DFT results

DFT (PBEsol) predicts that Ga3Al4P7 [R3m] has a mean atomic volume of 20.3 Å³/atom.
HSE12s predicts that HfCr₅Ga₂ [#115] has a mean atomic volume of 13.1 Å³/atom.
Measurements on CaSi2 (P-3m1) at ambient pressure find a volume of 22.25 Å³/atom (diffraction). DFT (PBEsol) predicts that AlB2-type calcium disilicide (at 10 GPa) has a mean atomic volume of 17.3 Å³/atom.
DFT (r2SCAN) gives GaAl₂BAs₄ [#38] a mean atomic volume of 20.5 Å³/atom.
DFT (r2SCAN) gives Ga₉NAs₈ [#157] (+1.6% biaxial strain in the (10-10) plane) a mean atomic volume of 21.7 Å³/atom.
hybrid DFT (HSE06) gives BaAl₂SiSn [#156] a mean atomic volume of 27.0 Å³/atom.
MACE-MPA-0 (machine-learned potential) gives Nb₂RuAl₃ [#194] a mean atomic volume of 15.9 Å³/atom.
DFT (PBEsol) gives CaSc₂In₃ [#123] a mean atomic volume of 23.4 Å³/atom.
AM05 gives ZnNi2AuN [P4/mmm] a mean atomic volume of 11.3 Å³/atom.
As measured, unstrained HfO2 (P21/c) has a volume of 11.53 Å³/atom (diffraction). DFT (r2SCAN) predicts that ferroelectric orthorhombic hafnia (-2% biaxial strain in the (100) plane) has a mean atomic volume of 10.8 Å³/atom.
DFT (LDA) predicts that CsRb3Se2 [P-4m2] has a mean atomic volume of 40.9 Å³/atom.
hybrid DFT (HSE06) gives Au₅InF₈ [#119] a mean atomic volume of 15.3 Å³/atom.
In the lab, unstrained GaP (F-43m) shows a volume of 20.24 Å³/atom (diffraction). DFT (LDA) gives wurtzite gallium(III) phosphide (-0.75% biaxial strain in the (10-10) plane) a mean atomic volume of 19.5 Å³/atom.
r2SCAN+D3(BJ) gives BaSr3Ca2O6 [C2/m] a mean atomic volume of 16.6 Å³/atom.
SG4 predicts that SrCaLa2Pt8 [C2/m] has a mean atomic volume of 22.1 Å³/atom.
DFT (r2SCAN) gives Co4GaAlSn2 [Pmmm] a mean atomic volume of 13.4 Å³/atom.
DFT (r2SCAN) predicts that Mg₂Ti₄CN [#164] has a mean atomic volume of 15.0 Å³/atom.
DFT (r2SCAN) predicts that SrMg₂PtPb [#42] has a mean atomic volume of 25.2 Å³/atom.
DFT (PBEsol) predicts that CsCl₃ [#166] has a mean atomic volume of 31.0 Å³/atom.
DFT (r2SCAN) gives La₄C₄S₃O [#8] a mean atomic volume of 21.8 Å³/atom.
DFT (r2SCAN) gives MgTlF₃ [#221] a mean atomic volume of 13.6 Å³/atom.
DFT (LDA) gives Au₂Ag₂SnSb [#160] a mean atomic volume of 21.8 Å³/atom.
r2SCAN-L gives Ni3Ge [P63/mmc] (+2.4% uniaxial strain along [1-100]) a mean atomic volume of 11.4 Å³/atom.
DFT (LDA) gives CuCd2GaSe4 [I-4] (-3.6% biaxial strain in the (110) plane) a mean atomic volume of 23.2 Å³/atom.